First-principles data

Formula  Space group  Functional  Cell volume per atom [Å³/atom]  observed
AlB2-type zirconium boride  -  DFT-r2SCAN  10  volume = 10.18 Å³/atom (diffraction)
KCsF$_2$  Fm$\bar{3}$m, cubic  r2SCAN+rVV10  20  -
LiAgI2  I41/amd  r2SCAN+rVV10  27  -
Mo$_5$TaK$_2$S$_6$  Pm, monoclinic  r2SCAN+rVV10  21  -